First-principles data

According to WC, ceria (CeO₂) has a calculated smallest direct gap of 1.946 eV. When CeO2 (Fm-3m) is measured, the smallest direct gap is 3.27 eV (cubic fluorite, powder, UV-vis absorption).
According to PBE+D3(BJ), the (100) surface of beta-Ga2O3 (C2/m) (18.2 Å film) has an ionisation energy of 7.15 eV.
At the PBEsol level, the (010) surface of TiB (Pnma) (9.1 Å film) shows a surface energy σ of 3.48 J/m2.
According to LDA, a rock-salt niobium carbide(001) slab (4.4 Å film) has an electron work function of 3.73 eV. Experimentally, NbC (Fm-3m) has a work function of 4.1 eV.
At the PBE level, the (100) surface of TiNiGe2 (Pmn21) (7.7 Å film) shows an electron work function of 4.28 eV.
At the PBEsol level, phosphorus incorporated on the carbon sublattice (next to 6 Zr) in Nb₂Zr₄C₃N₃ (P3̄m1) (11.1% P) shows a density of states within about 0.4 eV of the Fermi energy of 0.301 states/eV per atom.
According to PBEsol, cadmium incorporated on the silver sublattice (site 8 of 9) in Ag₁₃Mg₃ (P4mm) (1 in 26) (remark: doubtful) has a substitution energy E_sub of 0.00 eV.
At the PBE level, the (10-10) surface of Ba3NBi (P63/mmc) (6.7 Å film) shows a surface energy σ of 0.35 J/m2.
At the r2SCAN level, a trigonal tellurium(0001) slab (P3₂21) (7.9 Å film) shows an electron work function of 5.06 eV. Experimentally, Te (hexagonal, P3121) has a work function of 4.95 eV.
According to PBEsol, an In₄AuPdSb₄(010) slab (C222) (5.9 Å film) has a surface energy σ of 0.48 J/m2.
At the PBE level, a sheet of W2S3Se (Cm) (2 layers) shows a calculated smallest direct gap of 1.335 eV.
At the r2SCAN+D3(BJ) level, a sheet of In2TeSe (R3m) (3 layers) shows a calculated electronic band gap of 0.89 eV.